DFT results

When half-Heusler NiLuSb is calculated with LDA, the volume is 19 Å³ per atom. Experiment gives NiLuSb (F-43m) a volume of 20.04 Å³/atom (diffraction).

We ran r2SCAN on MgCa₂Se₃ (P-3m1) and found that its volume is 24 Å³ per atom.

We ran SevenNet-l3i5+D3(BJ) (machine-learned potential) on CsRbLi2Zn2O4 (C222) and found that its shear modulus (Hill average) is 26.48 GPa, its Young's modulus (Hill average) is 68.26 GPa, its highest zone-centre vibration of the computed cell is 544.4 cm⁻¹, its Poisson's ratio (Hill average) is 0.289, its longitudinal speed of sound in a polycrystal is 4.294 km/s and its transverse speed of sound in a polycrystal is 2.340 km/s.

When ScYSbAsO₈ (I-4m2) is calculated with AM05, the energy of formation is -2.1 eV per atom.

We ran MACE-MPA-0 (machine-learned potential) on InTa₃ (Pm-3n) and found that its bulk modulus is 120 GPa.

We ran HSE06 on AgBaI₂Br (C2) and found that its calculated band gap is 3.9 eV.

We ran LDA on AlZnCuAg (P4mm) and found that its density of states within about 0.2 eV of the Fermi level is 0.190 states/eV per atom and its mean Fermi velocity is 11.20 10⁵ m/s.

We ran EAM (force field) on AgCuAl6 (Fm-3m) (remark: without LO-TO splitting) and found that its top optical phonon is 319 cm⁻¹.

We ran optB88-vdW on Pb5S3Se2 (R-3m) (-3% uniaxial strain along [0001]) and found that its volume is 29 Å³ per atom.

When Cu₂ZrTi (P4mm) is calculated with MACE-MPA-0 (machine-learned potential), the bulk modulus is 119 GPa.

When AlZn₂LaGe (Imm2) is calculated with HSE06 (remark: doubtful: it includes the strain energy of another functional's geometry), the energy of formation is -0.5 eV per atom.

We ran r2SCAN+rVV10 on SrCuGe2 (R-3m) (remark: doubtful: it includes the strain energy of another functional's geometry) and found that its energy of formation is -0.4 eV per atom.

We ran PBEsol on VNbN₂ (Pmc2₁) and found that its elastic Debye temperature is 874.9 K.

We ran MACE-MPA-0 (machine-learned potential) on Ta2W3Ge (R-3m) and found that its lowest optical phonon at the zone centre (negative if imaginary) is 62.48 cm⁻¹.

When SnAuTi₄C₂ (P-6m2) (with the lattice vectors of V₄AuSnC₂) is calculated with PBEsol+DMFT, the largest lasting moment of a d shell in the paramagnet is 0.121 μB, the largest instantaneous moment of a d shell is 1.578 μB and the mass enhancement of the quasiparticles is 1.092.

When InAgPdCo (Pmmm) is calculated with HISS, the net moment is 0.5 μB per atom.

When ε-SnAg₃ ((001) in-plane biaxial strain of +2%) is calculated with r2SCAN, the longest distance from Ag to its first shell of neighbours is 3.071 Å and the strain normal to the (001) plane is -2.235 %.

When ZnBe₂ (Fd-3m) is calculated with N12, the lowest optical phonon at the zone centre (negative if imaginary) is 239.4 cm⁻¹.

When Cd₂Zn₂Se₃Te (Pm) is calculated with PBEsol, the lattice constant a is 6.975 Å, the lattice constant b is 4.194 Å, the lattice constant c is 7.256 Å, the density is 5.634 g/cm³, the mean distance to the nearest neighbour is 2.534 Å and the β of the conventional cell is 90.03 °.

When ZrAuCd4 (P6/mmm) (on the lattice of ZrAuZn4) is calculated with r2SCAN (remark: without LO-TO splitting), the top optical phonon is 289 cm⁻¹.

When CrRbS₂ (R3m) is calculated with PBEsol, the elastic constant C33 is 116.5 GPa, the elastic constant C44 is 32.20 GPa, the largest spin moment on one atom is 2.846 μB, the Poisson's ratio (Hill average) is 0.256, the longitudinal speed of sound in a polycrystal is 5.146 km/s and the transverse speed of sound in a polycrystal is 2.947 km/s.

We ran vdW-DF3-opt1 on Sn₂SiGeSe₆ (R3) and found that its energy of formation is -0.2 eV per atom.

We ran r2SCAN on magnesium selenide (MgSe) (P4₂/mnm) and found that its volume is 27 Å³ per atom.

When rhodium monoboride (RhB) (P-6m2) is calculated with PBEsol+DMFT, the largest lasting moment of a d shell in the paramagnet is 0.007 μB, the largest instantaneous moment of a d shell is 1.276 μB and the mass enhancement of the quasiparticles is 1.066.

When ZrSc₂Ba₃O₉ (P-3m1) ((11-20) in-plane biaxial strain of +1.5%) is calculated with HSEsol+SOC, the density of states within about 0.4 eV of the Fermi level is 0.555 states/eV per atom, the energy relative to the unstrained cell is 5.032 meV/atom and the mean in-plane stress, positive in tension is 3.639 GPa.

We ran PBEsol on Al₅As₃Se₃ (Pmm2) and found that its volume is 24 Å³ per atom.

We ran r2SCAN0 on Sn₄SSe₂Te (C2/m) and found that its calculated band gap is 0.2 eV.

When In₄AlP₄Bi (Imm2) is calculated with PBEsol, the density of states within about 0.2 eV of the Fermi level is 0.066 states/eV per atom, the shear modulus (Hill average) is 23.13 GPa, the Young's modulus (Hill average) is 61.65 GPa, the Poisson's ratio (Hill average) is 0.333, the longitudinal speed of sound in a polycrystal is 4.230 km/s and the transverse speed of sound in a polycrystal is 2.118 km/s.

We ran r2SCAN+D3(BJ) on ZrHfS₂Se₂ (Cm) (+1% strain applied along the [010] axis) and found that its calculated band gap is 1.0 eV.

When Cs₂FrI₂Br (Cm) is calculated with PET-MAD-S 1.6 (machine-learned potential), the shear modulus (Hill average) is 3.60 GPa, the Young's modulus (Hill average) is 9.43 GPa, the Poisson's ratio (Hill average) is 0.309, the longitudinal speed of sound in a polycrystal is 1.804 km/s, the transverse speed of sound in a polycrystal is 0.948 km/s and the elastic Debye temperature is 82.12 K.

When Sn₃BaO₄ (P-62c) is calculated with PBEsol, the mean electron mass is 0.50 electron masses.

We ran r2SCAN on Ga3AlAs4 (Cm) (on the lattice of Ga3AlP4) and found that its lowest optical phonon at the zone centre (negative if imaginary) is 39.56 cm⁻¹.